Simulation summary

HSE06 gives Ba3Si2As4 (space group No. 15) a calculated least direct gap of 1.40 eV and a calculated band gap with spin-orbit coupling of 1.33 eV. r2SCAN predicts that Ag5InSn (space group C2/c) has a bulk modulus of 86 GPa. r2SCAN+rVV10 predicts that rock-salt barium sulfide has a volume of 33 Å³/atom. In the lab, it shows a volume of 32.58 Å³/atom (diffraction). HSE06 gives CdGa4Sb4Se (space group No. 160) a calculated least direct gap of 0.69 eV, a density of 5.48 g/cm³ and an energy above competing phases of 7 meV/atom. r2SCAN+U, at 300 K with vibrations predicts that Gd3CuO6 (space group No. 2) has a volume at 300 K with vibrations by r2SCAN+U of 13.51 Å³ per atom. r2SCANh gives HfSnO4 (space group No. 65) a volume of 12 Å³/atom. HSE06 with independent particles predicts that MgMnPF (space group No. 129) has an electronic permittivity by independent particles on HSE06's bands of 7.84 and an absorption coefficient at 248 nm on HSE06's bands of 73.91 per μm. r2SCAN predicts that Al2TeO6 (space group P42/mnm) has a net magnetic moment of 0.0 μB/atom.